DFT results

HLE17 predicts that a PdRhYZn(110) slab [#216] (thickness t = 4.5 Å) has a work function of 3.6 eV.

DFT-r2SCAN predicts that the (10-10) surface of CaMgIn [P-62m] (13.8 Å film) has a mean distance to the nearest neighbour of 3.068 Å, a distance between the film's outermost nuclei of 12.49 Å and a shortest distance between two atoms of 2.933 Å.

DFT-r2SCAN predicts that a substitutional aluminum impurity at the zinc site (Al(Zn)) in CoPtZn2 [#123] (1 of 16 replaced) has a substitution energy of -0.8 eV.

DFT-r2SCAN predicts that a substitutional barium impurity at the potassium site (Ba(K)) in ClHIK [#6] (1 of 8 replaced) has a lattice constant a of 4.825 Å, a lattice constant b of 4.710 Å, a lattice constant c of 6.657 Å, a mean distance from the doped site to its 6 nearest neighbours of 3.465 Å and a change in volume per atom of 0.360 %.

DFT-HSE06 predicts that the (001) surface of IrAg2Zn8 [Immm] (11.4 Å film) (remark: doubtful) has a density of states within about 0.2 eV of the Fermi level of 0.273 states/eV per atom.

MACE-MPA-0 (machine-learned potential) predicts that the (110) surface of MnFe2Ni2 [P4/mmm] (5.2 Å film) has a surface energy of 2.4 J/m2.

OFR2 predicts that Cl6K2NaU [#225] has a calculated band gap of 0.6 eV.

r2SCAN+D3(BJ) gives a two-dimensional crystal of ClLiO2 [#138] (layer count 2) a mean electron effective mass of 0.89 m_e.

DFT-r2SCAN gives an Ag3MnS4(100) slab [#121] (thickness t = 11.2 Å) a mean distance to the nearest neighbour of 2.260 Å, a distance between the film's outermost nuclei of 11.63 Å and a shortest distance between two atoms of 2.075 Å.

HSE12s predicts that a GaSc3Zn2(11-20) slab [#164] (thickness t = 4.7 Å) (remark: doubtful: it includes the strain energy of another functional's geometry) has a surface energy of 1.4 J/m2.

DFT-r2SCAN predicts that an AgCrTi2(110) slab [#123] (thickness t = 4.3 Å) has a work function of 4.0 eV.

DFT-PBEsol predicts that Nb6WPd [I4/mmm] has a density of states within about 0.2 eV of the Fermi level of 0.757 states/eV per atom, a shear modulus (Hill average) of 67.52 GPa, a Young's modulus (Hill average) of 182.6 GPa, an elastic constant C11 of 307.3 GPa, an elastic constant C12 of 162.5 GPa and an elastic constant C13 of 153.6 GPa.

MACE-MPA-0+D3(BJ) (machine-learned potential) gives BiLa3O12Pb2Sn2 [#146] (remark: doubtful: the cell and its end members may not have kept one structure) an energy of mixing from SnBi2PbO6 and SnLa2PbO6 in the R3 structure of 4.636 meV/atom.

PET-OMat-S (machine-learned potential) predicts that a neutral gold-on-magnesium antisite (Au(Mg)) in AuInMg [#189] (27-atom simulation cell, with respect to the elemental phases) has a formation energy of 0.7 eV.

DFT-HSE06 gives a Co6Ge4ScSi2(10-11) slab [#191] (thickness t = 11.2 Å) a calculated band gap of 0.0 eV.

OFR2 gives a neutral W-on-Mo antisite (site 1 of 3) in NbWMo6 [P4/mmm] (32-atom cell) a density of states within about 0.4 eV of the Fermi level of 0.511 states/eV per atom.

optPBE-vdW gives a substitutional cadmium impurity at the tin site (Cd(Sn)) in GePd5Sn [#123] (1 of 4 replaced) (remark: doubtful: it includes the strain energy of another functional's geometry) a substitution energy of 0.6 eV.

DFT-HSE06 gives P substituting for Al (site 1 of 3) in Al4CO4 [Cmc21] (12.5% P) a calculated widest gap near the Fermi level of 3.896 eV and a calculated gap between filled and empty levels of 3.896 eV.

DFT-HSE06 predicts that a NbRh5Zr6(001) slab [#71] (thickness t = 13.7 Å) (remark: doubtful: it includes the strain energy of another functional's geometry) has a surface energy of 1.6 J/m2.

DFT-PBEsol gives Ba2HfS6Zr [#99] a lattice constant a of 7.023 Å, a lattice constant c of 4.966 Å, a density of 4.995 g/cm³, a mean distance to the nearest neighbour of 2.678 Å and a mean distance from Zr to its 6 nearest neighbours of 2.488 Å.

DFT-r2SCAN gives filled β-Mn-type Mo3NNi2 a lattice constant a of 6.609 Å. In experiments on it, a = 6.634 Å (synchrotron powder X-ray diffraction).

DFT-HSE06 gives a neutral ruthenium-on-cobalt antisite (Ru(Co)) in As2CoRuSr [#119] (25-atom simulation cell, with respect to the elemental phases) (remark: doubtful: it includes the strain energy of another functional's geometry) a formation energy of -1.0 eV.

DFT-r2SCAN predicts that Sr2Cu2Zn [Immm] has a lattice constant a of 4.258 Å, a lattice constant b of 6.090 Å, a lattice constant c of 9.543 Å, a density of 4.935 g/cm³, a mean distance to the nearest neighbour of 2.776 Å and a shortest distance between two atoms of 2.465 Å.

r2SCAN+SOC gives a MgScZr2(110) slab [#99] (thickness t = 8.9 Å) a work function of 3.6 eV.

HISS gives PdW15 [#166] (two widely spaced dopants) (remark: doubtful: it includes the strain energy of another functional's geometry) an interaction energy of the pair (negative for attraction) of 0.098 eV.

DFT-HSE06 predicts that a neutral titanium-on-hafnium antisite (Ti(Hf)) in Hf2Pt9Ti [#123] (24-atom simulation cell, with respect to the elemental phases) (remark: doubtful: it includes the strain energy of another functional's geometry) has a formation energy of 1.1 eV.

HSE06+D3(BJ) gives a substitutional germanium impurity at the aluminum site (Ge(Al)) (site 1 of 3) in Al3Ga4InSe8 [#156] (1 of 12 replaced) (remark: doubtful) a calculated widest gap near the Fermi level of 0.252 eV, a net spin moment of the cell of 0.500 μB and a largest spin moment on one atom of 0.105 μB.

WC predicts that Ga2GeIr4SiSr4 [#107] (remark: doubtful: it includes the strain energy of another functional's geometry) has a formation energy of -0.6 eV/atom.

SevenNet-0 (machine-learned potential) gives a neutral iridium-on-potassium antisite (Ir(K)) in F6IrK2 [#164] (27-atom simulation cell, with respect to the elemental phases) a formation energy of 6.2 eV.

rVV10 predicts that a substitutional bromine impurity at the sulfur site (Br(S)) (site 2 of 4) in Hf4S4SeTe3 [#156] (1 of 12 replaced) has a substitution energy of 0.3 eV.

DFT-PBEsol predicts that a Ga3Nb4V(101) slab [#140] (thickness t = 6.7 Å) has a calculated band gap of 0.0 eV.

DFT (LDA) predicts that an AcHO2(100) slab [#11] (thickness t = 13.0 Å) has an electron affinity of 1.9 eV.